Computed values

Q: What does HISS give for Ni replacing Pt ($\mathrm{Ni_{Pt}}$) (site 1 of 3) in monoclinic Pt$_{3}$Si (on 1 of 24 sublattice sites)?
A: The near-Fermi-level density of states (DOS, window half-width ≈ 0.4 eV) is 0.192 states/eV per atom.

Q: What does r2SCAN give for Mn replacing Mg ($\mathrm{Mn_{Mg}}$) in Ca$_{3}$Mg$_{2}$Ag intermetallic (space group No. 123) (on 1 of 8 sublattice sites)?
A: The unit cell dimension a is 3.777 Å, the c-axis lattice parameter is 12.07 Å, the mean distance between the dopant and its 14 nearest neighbours is 3.575 Å and the relative change in mean atomic volume is -1.352 %.

Task: estimate the HSE06 result for Cd replacing In ($\mathrm{Cd_{In}}$) in wurtzite InAs (space group No. 186) (on 1 of 18 sublattice sites).
Answer: calculated largest E$_{g}$ near the Fermi energy 0.375 eV and calculated ε(lowest unoccupied) − ε(highest occupied) 0.000 eV
Measurements on InAs (wurtzite, P63mc) find a band gap of 0.48 eV (nanostructure, 10 K, polarized photocurrent spectroscopy).

Q: What does PBEsol give for Zr replacing Pu ($\mathrm{Zr_{Pu}}$) in C15 PuIr$_{2}$ (on 1 of 8 sublattice sites)?
A: The near-Fermi-level density of states (DOS, window half-width ≈ 0.4 eV) is 2.000 states/eV per atom, the spin polarization near the Fermi level is 67.47 %, the total spin moment per cell is 33.67 μB and the largest local magnetic moment (spin contribution) is 4.745 μB.

Task: estimate the PBEsol result for Mn replacing Li ($\mathrm{Mn_{Li}}$) (6-fold site) in ordered Cs$_{0.4}$Li$_{0.6}$At (space group No. 12) (on 1 of 9 sublattice sites) (remark: doubtful: the moment doesn't fit the electron count, so bands are partly filled on this k-mesh).
Answer: total spin moment per cell 4.25 μB and largest local magnetic moment (spin contribution) 4.068 μB

Q: What does MS1 give for the (100) surface plane of MoRu$_{6}$ intermetallic (space group No. 12) (d$_{slab}$ = 8.4 Å)?
A: The near-Fermi-level density of states (DOS, window half-width ≈ 0.2 eV) is 1.033 states/eV per atom.

Task: estimate the sX-LDA result for Se substituting for S in 1T-NbS2 (space group P-3m1) (1 in 18).
Answer: near-Fermi-level density of states (DOS, window half-width ≈ 0.4 eV) 0.457 states/eV per atom

Q: What does PBEsol+DMFT give for ordered Hf$_{0.8}$Zr$_{0.2}$Co (space group No. 123)?
A: The largest local d moment surviving at long times in the paramagnet is 0.510 μB, the highest instantaneous on-site magnetic moment of the d electrons is 1.502 μB and the quasiparticle mass enhancement is 1.677.

Q: What does PBEsol give for Au substituting for Pd in SrMg4Pd2 (space group P42/mnm) (1 in 8)?
A: The near-Fermi-level density of states (DOS, window half-width ≈ 0.4 eV) is 0.422 states/eV per atom.

Task: estimate the HISS result for Ru replacing Co ($\mathrm{Ru_{Co}}$) in BaLa$_{2}$Co intermetallic (space group No. 160) (on 1 of 7 sublattice sites).
Answer: near-Fermi-level density of states (DOS, window half-width ≈ 0.4 eV) 0.826 states/eV per atom

Task: estimate the PBEsol result for Y$_{2}$CoAg intermetallic (space group No. 123).
Answer: volume 20.4 A^3/atom

Q: What does HSE06 give for ordered GaP$_{0.6}$As$_{0.4}$ (100) (space group No. 44) (d$_{slab}$ = 5.9 Å)?
A: The surface energy per unit area is 0.83 J m-2.

Task: estimate the HSE06 result for the (010) surface plane of lithium magnesium indium oxide (LiMgInO$_{3}$) (space group No. 44) (d$_{slab}$ = 10.7 Å).
Answer: EA 2.48 eV

Task: estimate the rev-vdW-DF2 result for VS$_{2}$N$_{3}$Cl$_{2}$ (space group No. 2).
Answer: volume 18.2 A^3/atom

Task: estimate the r2SCAN result for Ba$_{6}$SSe$_{5}$ (space group No. 12).
Answer: unit cell dimension a 8.096 Å, b-axis lattice constant 14.02 Å and c-axis lattice parameter 8.097 Å

Task: estimate the N12 result for Nb$_{4}$B$_{2}$SnS (space group No. 38).
Answer: calculated electronic band gap 0.00 eV

Task: estimate the PBEsol result for Cs$_{2}$TiF$_{4}$Cl$_{2}$ (010) (space group No. 12) (d$_{slab}$ = 3.4 Å).
Answer: calculated electronic band gap 3.38 eV

Q: What does r2SCAN give for the (100) surface of TaWN (space group P4/nmm) (9.2 Å film)?
A: The mean nearest-neighbour distance is 2.126 Å, the separation of the film's two opposite outermost atomic planes is 7.664 Å and the shortest interatomic distance is 1.998 Å.

Q: What does rVV10 give for a sheet of TaFeTe2 (space group P3m1) (2 layers)?
A: The energy of cleavage is 0.48 J m-2.

Task: estimate the PBEsol result for Al substituting for Hg in MnHgTe2 (space group R-3m) (1 in 7).
Answer: unit cell dimension a 3.823 Å, c-axis lattice parameter 23.85 Å, mean distance between the dopant and its 6 nearest neighbours 2.870 Å and relative change in mean atomic volume 1.889 %

Task: estimate the r2SCAN+D3(BJ) result for As substituting for P (site 2 of 2) in HgP2 (space group Cm) (1 in 24).
Answer: unit cell dimension a 5.664 Å, b-axis lattice constant 3.272 Å, c-axis lattice parameter 7.621 Å, mean distance between the dopant and its 3 nearest neighbours 2.364 Å and relative change in mean atomic volume 0.749 %

Q: What does optPBE-vdW give for Ti6PtGe2 (space group P-62m)?
A: The near-Fermi-level density of states (DOS, window half-width ≈ 0.4 eV) is 1.052 states/eV per atom.

Task: estimate the LDA result for N replacing O ($\mathrm{N_{O}}$) (6-fold site) in calcium bismuth oxide (Ca$_{10}$Bi$_{4}$O$_{3}$) (space group No. 139) (on 1 of 6 sublattice sites) (remark: doubtful).
Answer: substitution energy 2.20 eV

Task: estimate the PBEsol result for a (100) film of Ba2SrS3 (about 11 Å thick ({110} on the underlying cubic axes), with Ca for the outermost Ba).
Answer: mean nearest-neighbour distance 2.898 Å, distance between the outermost atomic planes 8.645 Å and nearest-neighbor distance between a substituted site and the rest of the film 2.706 Å

Task: estimate the TM result for CaAuAl$_{2}$ intermetallic (space group No. 63) (remark: doubtful: it includes the strain energy of another functional's geometry).
Answer: ΔH$_{f}$ -0.49 eV/atom

Q: What does MS1 give for FrRbK2Br4 (space group P2/m)?
A: The volume is 42.5 A^3/atom.

Q: What does r2SCAN+rVV10 give for the (100) surface of SrCo2N2 (space group I4/mcm) (9.0 Å film)?
A: The work function is 3.45 eV.

Task: estimate the PBEsol result for the (001) surface of BaNiGa2 (space group Cmcm) (3.5 Å film).
Answer: near-Fermi-level density of states (DOS, window half-width ≈ 0.2 eV) 1.133 states/eV per atom

Task: estimate the TPSS result for Ga$_{2}$Al$_{3}$As$_{2}$Sb$_{3}$ (11$\bar{2}$0) (space group No. 160) (d$_{slab}$ = 8.4 Å).
Answer: ionization energy 4.92 eV

Task: estimate the HSE06 result for Sb replacing Sn ($\mathrm{Sb_{Sn}}$) in Zr$_{6}$PdSn$_{2}$ intermetallic (space group No. 157) (on 1 of 6 sublattice sites).
Answer: substitution energy -0.76 eV

Task: estimate the HSE06+D3 result for a sheet of lithium thallium chloride (LiTlCl$_{4}$) (space group No. 12) (2-layer-thick film).
Answer: calculated E$_{g}$ (direct) 3.550 eV

Task: estimate the EV93 result for Mg$_{2}$Zn$_{3}$Se$_{2}$Te$_{3}$ (11$\bar{2}$0) (space group No. 160) (d$_{slab}$ = 8.5 Å).
Answer: EA 2.96 eV